Calculated properties

Task: estimate the PBEsol+D3(BJ) result for Zn substituting for In (site 3 of 4) in In4Se3S [P3m1] (1 in 16) (remark: doubtful: it includes the strain energy of another functional's geometry).
Answer: substitution energy 0.73 eV

Q: What does MACE-MPA-0 (machine-learned potential) give for Zn4La2C2AsP [P4mm]?
A: The mixing energy relative to Zn2LaCP and Zn2LaCAs in the P4mm structure is 0.535 meV/atom.

Q: What does GGA-PBE give for an Y2OTe2(11-20) slab [P-6m2] (film thickness 8.0 Å)?
A: The mean nearest-neighbor separation is 2.633 angstrom, the height difference between the highest and lowest nuclei in the film is 7.061 angstrom and the smallest interatomic separation is 2.032 angstrom.

Task: estimate the HSE06@PBE result for a sheet of Ga8Te3SeS4 (remark: doubtful).
Answer: electron affinity (EA) 3.47 eV

Q: What does RPBE give for a NaCl-type SnSe(0 0 1) slab (film thickness 12.0 Å)?
A: The valence band maximum below the vacuum level is 4.22 eV.
Experimentally, SnSe (orthorhombic (GeS-type, Pnma)) has an ionisation energy of 4.92 eV ((100) face, XPS secondary cut-off).

Q: What does GGA-PBE give for the (010) surface of Ti2SiGe [P-6m2] (3.5 Å film)?
A: The workfunction is 4.17 eV.

Q: What does MACE-MPA-0+D3(BJ) (machine-learned potential) give for ordered K2.5Na0.5SbO4 [P2] (remark: doubtful: the cell and its end members may not have kept one structure)?
A: The mixing energy relative to K3SbO4 and Na3SbO4 in the P2/c structure is 14.42 meV/atom.

Q: What does GGA-PBE give for a neutral P-on-As antisite (site 3 of 4) in Ga5AlP2As4 [Pm] (24-atom cell, from the pure elements) (remark: doubtful: it includes the strain energy of another functional's geometry)?
A: The formation enthalpy is -0.31 eV.

Task: estimate the AM05 result for BaSrZrSnO6 [F-43m].
Answer: average volume per atom 14.1 Å³ per atom

Q: What does GGA-PBE give for a neutral In monovacancy (V_In) in ordered Ga0.25In0.75N [P-43m] (32 atoms per supercell)?
A: The net μ_spin per cell is 3.001 μB and the highest spin moment of any atom is 0.464 μB.

Task: estimate the GFN1-xTB (tight binding) result for SiC [Pmm2] (under +2.4% of biaxial strain in the (010) plane).
Answer: average DOS within approximately ±0.4 eV of the Fermi level 0.194 states/eV per atom

Task: estimate the PET-OMAD-S (machine-learned potential) result for Zn6SeSTe4 [C222].
Answer: GH 25.26 GPa, Young's modulus (Voigt–Reuss–Hill average) 65.63 GPa, highest Γ-point phonon frequency of the simulation cell 269.2 cm^-1, νH 0.299, polycrystalline longitudinal sound velocity 4.000 km s⁻¹ and transverse acoustic velocity vT in polycrystalline form 2.141 km s⁻¹